Calculated properties

crystal	space group	case	functional	remark	result	experiment
LiAgTe	F4̄3m	-	PBE+D3(BJ)	-	shear modulus (VRH average) 13.23 GPa; polycrystalline Young's modulus (Hill) 36.16 GPa; second-order elastic constant C11 57.05 GPa; second-order elastic constant C12 39.49 GPa; second-order elastic constant C44 17.41 GPa	-
Sc₃InYN₅	I4mm	-	PBEsol	-	ΔHf -1.5 eV/atom	-
wurtzite cadmium monosulfide	P6₃mc	-	PBE	without LO-TO splitting	highest-frequency Γ mode without LO–TO splitting 281 cm⁻¹	CdS (F-43m): highest zone-centre phonon 246 cm⁻¹ (film, 4.1 nm, 100 K, in situ resonant Raman)
tungsten(VI) sulfide	P4/ncc	-	PBEsol	-	bulk modulus B0 30 GPa	-
PbGe4Se3Te2	R3m	-	r2SCAN	-	harmonic mean of the directional hole effective masses 0.280 m₀	-
ReMo₃O₁₂	Pm	-	rVV10	-	mean density of states in a window of roughly ±0.4 eV centred on EF 0.111 states/eV per atom	-
CsCl-type caesium iodide	-	(110) biaxial strain, ε = -1.2%	PBE	-	density ρ 4.300 g/cm3; average nearest-neighbor distance 3.996 Å; d_min(I–first shell) 3.996 Å; longest I–neighbour distance in the first coordination sphere 4.053 Å; out-of-plane strain normal to (110) 0.917 %	unstrained CsI (Pm-3m): density 4.51 g/cm³ (298 K, unactivated)
ZrNbRu₂Si₂	Pm	-	r2SCAN	-	mean density of states in a window of roughly ±0.4 eV centred on EF 0.568 states/eV per atom	-
ilmenite-type manganese metagermanate	R3̄	-	SCAN	-	magnetization M 0.0 μ_B/atom	-
HfSnS₄	P2/m	-	r²SCAN+rVV10	-	ΔHf -1.2 eV/atom	-
TiCoPtAl	P4mm	-	PBE	-	ΔHf -0.7 eV/atom	-
alpha′-digallium trisulfide	Cc	-	rev-vdW-DF2	-	theoretical direct gap Eg,dir 1.782 eV	band gap 3.05 eV (monoclinic, single crystal, 300 K, thermoreflectance)
Ta₆RuCo₆Ga₁₆	Fm3̄m	-	PBE	-	a-axis length 11.87 Å	-
lithium bisulfide	Pmc2₁	uniaxial strain ∥ [010]: -3%	PBEsol	-	ΔE vs. the undeformed cell 2.188 meV/atom; uniaxial stress (tension positive) -1.429 GPa	-
ordered In₀.₅Ga₀.₅P	R3m	in the unit cell of InGaAs₂	r2SCAN	-	second-order elastic constant C33 112.2 GPa; second-order elastic constant C44 35.04 GPa; Hill-averaged Poisson ratio 0.163; speed of sound (longitudinal, polycrystalline) 4.861 km s⁻¹; isotropic aggregate VS 3.085 km s⁻¹; Debye temperature (elastic) 342.6 K	-
ordered AlSb₀.₂₅As₀.₇₅	P4̄3m	(001) biaxial strain, ε = +1.5%	PET-OMAD-S+D3(BJ) (machine-learned potential)	without LO-TO splitting	highest-frequency Γ mode without LO–TO splitting 381 cm⁻¹	-
PbSnO₂	P4mm	uniaxially strained by +2% along [001], zero transverse strain	PBE+D3(BJ)	-	average nearest-neighbor distance 2.259 Å; d_min(Sn–first shell) 2.224 Å; longest Sn–neighbour distance in the first coordination sphere 2.224 Å	-
2H-SiC	P63mc	started as wurtzite	PBEsol+D3(BJ)	-	volume 10 Å³ per atom	volume 10.34 Å³/atom (diffraction)
TiSSe	-	sheet, +3% uniaxial strain in its plane, at right angles to a shortest lattice vector, other dimensions held	r2SCAN	-	conduction band minimum below the vacuum level 5.5 eV	-
palladium ditelluride	P3̄m1	-	rev-vdW-DF2	without LO-TO splitting	highest-frequency Γ mode without LO–TO splitting 177 cm⁻¹	-
vacancy-ordered double perovskite dicesium tin hexaiodide	-	-	PBE	without LO-TO splitting	highest-frequency Γ mode without LO–TO splitting 151 cm⁻¹	-
ordered Sn₀.₅Ge₀.₅	P6₃mc	uniaxial strain ∥ [0001]: +1.2%	PW91	-	mean density of states in a window of roughly ±0.2 eV centred on EF 0.048 states/eV per atom; ΔE vs. the undeformed cell 1.289 meV/atom; uniaxial stress (tension positive) 1.152 GPa	-
delta-tantalum(III) nitride	-	-	PET-MAD-S 1.6 (machine-learned potential)	-	volume 11 Å³ per atom	TaN (P6/mmm): volume 11.31 Å³/atom (diffraction)
SrSc₂HfO₆	R32	-	PBEsol	-	harmonic mean of the directional hole effective masses 0.814 m₀	-
Li2CuFeO3	P42/mnm	-	PBE+U	-	ΔHf -1.5 eV/atom	-
Zn₃GaN	Pm3̄m	-	PBEsol	-	bulk modulus B0 98 GPa	-
LuLiH₂F₂	R3m	-	optB88-vdW	-	theoretical direct gap Eg,dir 3.857 eV	-
FeSi-type ruthenium monosilicide	P2₁3	(001) biaxial strain, ε = -0.75%	PBEsol	-	density ρ 8.373 g/cm3; average nearest-neighbor distance 2.377 Å; d_min(Ru–first shell) 2.377 Å; longest Ru–neighbour distance in the first coordination sphere 2.872 Å; out-of-plane strain normal to (001) 0.853 %	unstrained RuSi (cubic, T^4, P213): density 8.3 g/cm³
Zr₃VO₈	Pm3̄m	under 2 GPa	r2SCAN	-	mean density of states in a window of roughly ±0.4 eV centred on EF 0.219 states/eV per atom; spin polarization ratio near the Fermi energy 97.56 %; largest atomic spin magnetic moment 0.983 Bohr magnetons	-
Ru₂Co	P6₃/mmc	-	SevenNet-l3i5 (machine-learned potential)	-	ΔHf -0.1 eV/atom	-
SiGe	Iba2	+3.6% biaxial strain in the (001) plane	PBEsol	-	a-axis length 7.013 Å; lattice parameter b 7.014 Å; unit cell dimension c 6.640 Å; density ρ 4.096 g/cm3; average nearest-neighbor distance 2.415 Å; longest Si–neighbour distance in the first coordination sphere 2.479 Å	-
TiVCd	I4mm	-	PBEsol	-	density ρ 7.194 g/cm3; average nearest-neighbor distance 2.712 Å; a-axis length 2.712 Å; unit cell dimension c 13.26 Å; mean Ti-site bond distance (CN = 12) 2.845 Å	-